First-principles data

Crystal; Space group; experiment; Theory; Result
CuMgZnAlTe4; No. 82; -; r2SCAN; "calculated density 4.905 g cm⁻³; mean nearest-neighbour distance 2.638 Å; a 6.170 Å; c-axis lattice parameter 12.28 Å; Zn–neighbour distance averaged over the 4 closest atoms 2.650 Å; Mg–neighbour distance averaged over the 4 closest atoms 2.776 Å"
RbCsPb2As2; C2/m; -; r2SCAN; "calculated density 5.926 g cm⁻³; mean nearest-neighbour distance 3.116 Å; a 7.551 Å; unit cell dimension b 4.361 Å; c-axis lattice parameter 13.32 Å; ∠(a, c) of the conventional cell 90.01 degrees"
TiCrMo; No. 74; -; r2SCAN; "calculated density 7.219 g cm⁻³; mean nearest-neighbour distance 2.632 Å; a 4.945 Å; unit cell dimension b 5.153 Å; c-axis lattice parameter 7.071 Å; Cr–neighbour distance averaged over the 6 closest atoms 2.499 Å"
Ti2InSb3; No. 115; -; r2SCAN; "calculated density 7.284 g cm⁻³; mean nearest-neighbour distance 2.895 Å; a 3.955 Å; c-axis lattice parameter 8.394 Å; mean bond length between the In site and its 8 nearest neighbours 2.894 Å"
HgTe; Pmmn; HgTe (coloradoite, F-43m): density = 8.07 g/cm³ (natural mineral); PBEsol; "calculated density 7.293 g cm⁻³; mean nearest-neighbour distance 2.785 Å; a 4.588 Å; unit cell dimension b 14.43 Å; c-axis lattice parameter 6.770 Å; mean bond length between the Te site and its 4 nearest neighbours 2.848 Å"
Ti3Mo5; C2; -; r2SCAN; "calculated density 8.229 g cm⁻³; mean nearest-neighbour distance 2.673 Å; a 5.402 Å; unit cell dimension b 9.071 Å; c-axis lattice parameter 5.418 Å; ∠(a, c) of the conventional cell 108.6 degrees"
Ru3Al5; I4mm; -; r2SCAN; "calculated density 6.514 g cm⁻³; mean nearest-neighbour distance 2.519 Å; a 4.427 Å; c-axis lattice parameter 11.39 Å; mean bond length between the Ru site and its 12 nearest neighbours 2.749 Å"
RbSnH; Ama2; -; PBEsol; "calculated density 3.855 g cm⁻³; mean nearest-neighbour distance 2.116 Å; a 4.722 Å; unit cell dimension b 13.48 Å; c-axis lattice parameter 5.555 Å; mean bond length between the Rb site and its 2 nearest neighbours 2.731 Å"
Cd6MgTe7; No. 160; -; r2SCAN; "calculated density 5.387 g cm⁻³; mean nearest-neighbour distance 2.830 Å; a 4.630 Å; c-axis lattice parameter 79.29 Å; mean bond length between the Mg site and its 4 nearest neighbours 2.809 Å"
Hf4PbGeAs6; No. 121; -; r2SCAN; "calculated density 10.11 g cm⁻³; mean nearest-neighbour distance 2.755 Å; a 5.380 Å; c-axis lattice parameter 16.39 Å; Ge–neighbour distance averaged over the 8 closest atoms 2.804 Å; Pb–neighbour distance averaged over the 8 closest atoms 2.853 Å"
W2Co6Al3Cu; I4mm; -; PBEsol; "calculated density 10.30 g cm⁻³; mean nearest-neighbour distance 2.451 Å; a 3.845 Å; c-axis lattice parameter 18.89 Å; Al–neighbour distance averaged over the 8 closest atoms 2.433 Å; Cu–neighbour distance averaged over the 8 closest atoms 2.449 Å"
GaScO3; R3c; -; r2SCAN; "calculated density 5.097 g cm⁻³; mean nearest-neighbour distance 1.957 Å; a 5.168 Å; c-axis lattice parameter 13.75 Å; mean bond length between the Ga site and its 6 nearest neighbours 2.017 Å"
MgZr2C; No. 166; -; r2SCAN; "calculated density 4.815 g cm⁻³; mean nearest-neighbour distance 2.544 Å; a 3.326 Å; c-axis lattice parameter 23.62 Å; mean bond length between the Zr site and its 3 nearest neighbours 2.291 Å"
InGa2BP3Sb; No. 38; -; HSE06; "calculated density 4.733 g cm⁻³; mean nearest-neighbour distance 2.225 Å; a 3.895 Å; unit cell dimension b 7.818 Å; c-axis lattice parameter 11.05 Å; In–neighbour distance averaged over the 4 closest atoms 2.515 Å"
ReSeTe; No. 6; -; r²SCAN+D3(BJ); "calculated density 9.396 g cm⁻³; mean nearest-neighbour distance 2.559 Å; a 6.085 Å; unit cell dimension b 3.236 Å; c-axis lattice parameter 7.296 Å; ∠(a, c) of the conventional cell 104.9 degrees"
V3SnN; No. 221; -; PBEsol; "calculated density 7.514 g cm⁻³; mean nearest-neighbour distance 2.155 Å; a 3.981 Å; mean bond length between the Sn site and its 12 nearest neighbours 2.815 Å"
AlBNSb; Pmm2; -; r2SCAN; "calculated density 4.971 g cm⁻³; mean nearest-neighbour distance 1.892 Å; a 2.769 Å; unit cell dimension b 3.780 Å; c-axis lattice parameter 5.540 Å; mean bond length between the Sb site and its 2 nearest neighbours 2.424 Å"
NiSn; No. 194; a = 4.08, c = 5.17 Å (NiAs type); r2SCAN; "calculated density 8.665 g cm⁻³; mean nearest-neighbour distance 2.563 Å; a 3.946 Å; c-axis lattice parameter 5.044 Å; mean bond length between the Ni site and its 8 nearest neighbours 2.583 Å"
Cd2Hg2ZnS5; No. 160; -; r2SCAN; "calculated density 5.789 g cm⁻³; mean nearest-neighbour distance 2.484 Å; a 4.092 Å; c-axis lattice parameter 50.53 Å; mean bond length between the S site and its 4 nearest neighbours 2.515 Å"
AcZn2PAsN3; Cm; -; r2SCAN; "calculated density 6.766 g cm⁻³; mean nearest-neighbour distance 1.934 Å; a 7.192 Å; unit cell dimension b 7.197 Å; c-axis lattice parameter 5.874 Å; ∠(a, c) of the conventional cell 125.3 degrees"
LiIn3Mn4Sn4; I4mm; -; r2SCAN; "calculated density 6.682 g cm⁻³; mean nearest-neighbour distance 2.832 Å; a 6.309 Å; c-axis lattice parameter 13.06 Å; In–neighbour distance averaged over the 9 closest atoms 3.035 Å; Li–neighbour distance averaged over the 9 closest atoms 3.035 Å"
YAl2ScO6; No. 1; -; PBEsol; "calculated density 4.252 g cm⁻³; mean nearest-neighbour distance 1.917 Å; a 5.877 Å; unit cell dimension b 6.022 Å; c-axis lattice parameter 6.280 Å; mean bond length between the Al site and its 6 nearest neighbours 2.033 Å"
CdBeZn2S4; No. 160; -; r2SCAN; "calculated density 4.030 g cm⁻³; mean nearest-neighbour distance 2.268 Å; a 3.788 Å; c-axis lattice parameter 37.83 Å; mean bond length between the Cd site and its 4 nearest neighbours 2.488 Å"
Ti3RuZn4; No. 123; -; r2SCAN; "calculated density 7.034 g cm⁻³; mean nearest-neighbour distance 2.635 Å; a 2.945 Å; c-axis lattice parameter 13.78 Å; mean bond length between the Zn site and its 14 nearest neighbours 2.889 Å"
SnPbSe4O12; P-1; -; r2SCAN; "calculated density 4.924 g cm⁻³; mean nearest-neighbour distance 1.751 Å; a 4.882 Å; unit cell dimension b 7.022 Å; c-axis lattice parameter 8.655 Å; Sn–neighbour distance averaged over the 6 closest atoms 2.055 Å"
SrIn2S2Se2; Cccm; -; r2SCAN; "calculated density 4.570 g cm⁻³; mean nearest-neighbour distance 2.602 Å; a 6.689 Å; unit cell dimension b 10.77 Å; c-axis lattice parameter 10.88 Å; mean bond length between the In site and its 4 nearest neighbours 2.555 Å"
CuYGe; No. 186; a = 4.222, c = 7.331 Å (polycrystal, powder X-ray diffraction); PBEsol; "calculated density 6.801 g cm⁻³; mean nearest-neighbour distance 2.603 Å; a 4.201 Å; mean bond length between the Ge site and its 10 nearest neighbours 2.873 Å"
Ca4Zn2Ni3Ru; No. 8; -; r2SCAN; "calculated density 4.907 g cm⁻³; mean nearest-neighbour distance 2.658 Å; a 6.669 Å; unit cell dimension b 8.849 Å; c-axis lattice parameter 6.676 Å; ∠(a, c) of the conventional cell 102.5 degrees"
CaMg6Sc; No. 187; -; r2SCAN; "calculated density 1.946 g cm⁻³; mean nearest-neighbour distance 3.196 Å; a 6.632 Å; c-axis lattice parameter 5.171 Å; mean bond length between the Sc site and its 12 nearest neighbours 3.266 Å"
BaPbPtO3; No. 12; -; r2SCAN; "calculated density 9.591 g cm⁻³; mean nearest-neighbour distance 2.197 Å; a 13.98 Å; unit cell dimension b 4.005 Å; c-axis lattice parameter 7.573 Å; ∠(a, c) of the conventional cell 106.4 degrees"
LaAuZn2Ge; I4mm; -; r2SCAN; "calculated density 8.880 g cm⁻³; mean nearest-neighbour distance 2.704 Å; a 4.269 Å; c-axis lattice parameter 11.07 Å; mean bond length between the La site and its 16 nearest neighbours 3.389 Å"
CaCdBr2; No. 166; -; r2SCAN; "calculated density 3.084 g cm⁻³; mean nearest-neighbour distance 3.158 Å; a 4.183 Å; mean bond length between the Cd site and its 8 nearest neighbours 4.127 Å"